Simulation summary

WSeS in P-3m1, No. 164 (SL with (m, n) = (4, 4)) was studied in GFN1-xTB (tight binding), where its K0 equals 59 GPa.
Within LDA, TiSnS2TeSe in P3m1, No. 156 (SL with (m, n) = (2, 2)) (remark: doubtful: it includes the strain energy of another functional's geometry) is found to have a formation energy of -0.8 eV atom⁻¹.
wurtzite InSb was studied in r2SCANh, where its calculated bandgap energy equals 0.7 eV. In experiments on InSb (zincblende, F-43m), the band gap is 0.18 eV (298 K).
Within PBEsol, tetragonal GeO2 is found to have a cell volume per atom of 9 Å³ per atom. Experiment gives it a volume of 9.26 Å³/atom (diffraction).
A freestanding sheet of Sb2Se2Te was studied in LDA (remark: doubtful), where its IP equals 5.2 eV.
A sheet of In2TeSe (two layers, turned 180°, Se over In) was studied in r²SCAN (remark: doubtful), where its IP equals 5.3 eV.
MoVTeSSe2 in P3m1, No. 156 (SL with (m, n) = (2, 2)) was studied in rev-vdW-DF2, where its volumetric mass density equals 6.221 g/cm3, its average nearest-neighbor distance ⟨dNN⟩ equals 2.507 Å, its unit-cell edge length a equals 3.330 Å, its unit-cell edge length c equals 25.82 Å, its average distance from S to its 3 nearest neighbors equals 2.403 Å and its average distance from Te to its 3 nearest neighbors equals 2.705 Å.
YTaSi2 in Pmc2_1, No. 26 was studied in r2SCAN+rVV10 (remark: doubtful: it includes the strain energy of another functional's geometry), where its formation energy equals -0.6 eV atom⁻¹.
Within LDA, ZrSnS2Se2 in P3m1, No. 156 is found to have a mh* (harmonic average over directions) of 0.595 m_e.
ordered AlSb0.5As0.5 in P-4m2, No. 115 (SL with (m, n) = (1, 1)) was studied in PBEsol, where its volumetric mass density equals 4.001 g/cm3, its average nearest-neighbor distance ⟨dNN⟩ equals 2.534 Å, its unit-cell edge length a equals 4.190 Å, its unit-cell edge length c equals 5.926 Å, its average distance from Sb to its 4 nearest neighbors equals 2.633 Å and its average distance from As to its 4 nearest neighbors equals 2.501 Å.
Within rev-vdW-DF2, a freestanding sheet of WSeTe (2L, parallel, top-layer Se over bottom-layer W) (remark: doubtful) is found to have an IP of 4.3 eV.
PtNiGe2 in Pmc2_1, No. 26 was studied in LDA, where its D(E) averaged from about 0.4 eV below to about 0.4 eV above EF equals 0.281 states/eV per atom.